Calculated properties

Compound  Symmetry  Case  Theory  Remark  Result  measured
stannite CZGSe  I4̄2m, no. 121  -  LDA  -  mean atomic volume 21.5 Å³/atom  volume = 21.73 Å³/atom (diffraction)
PdPb₂  I4/mcm, no. 140  -  PBEsol  -  mean density of states in a window of roughly ±0.2 eV centred on EF 0.490 states/eV per atom; m.p. 762.5 K  melting point = 735 K
SnCdS2  P4/mmm  +2% uniaxial strain along [100]  PET-OMAD-S (machine-learned potential)  -  E_strained − E_unstrained 1.558 meV atom⁻¹; uniaxial normal stress (compression negative) 1.163 GPa  -
3C-SiC  F-43m  -  PBE  -  B0 213 GPa  bulk modulus = 225 GPa (cubic)
TaNbCo₆  P4/mmm, no. 123  -  LDA  without LO-TO splitting  top zone-centre optical mode 277 cm-1  -
GeHf₃O₈  C2, no. 5  +2.25% shear strain between [001] and [010]  PBEsol  -  effective mass of electrons 0.71 mₑ  -
FePtNi  P3m1  +2% biaxial strain in the (0001) plane  PBEsol  -  magnetic moment 1.27 μB/atom  -
LAO  Imma, no. 74  at 8 GPa  PBEsol  -  effective mass of electrons 0.58 mₑ  -
Ta₅Nb₅Si₆  I4̄, no. 82  +2.4% biaxial strain in the (001) plane  PBE  -  lattice parameter a 6.734 angstrom; c 11.72 angstrom; calculated density 9.607 g/cc; average nearest-neighbor distance ⟨dNN⟩ 2.605 angstrom; shortest Nb–neighbor distance in the first coordination shell 2.608 angstrom; longest Nb–X distance (X = first-shell neighbor) 3.275 angstrom  -
KBiCl₄  -  freestanding sheet  HSEsol  -  calculated energy gap 3.58 eV  -
Mg₂STe  P4/mmm, no. 123  -  GW (G0W0 from PBE)  -  calculated minimum direct energy gap 2.246 eV  -
Ga5AlSb6  P3m1  at 6 GPa  PBE  -  mean atomic volume 27.1 Å³/atom  -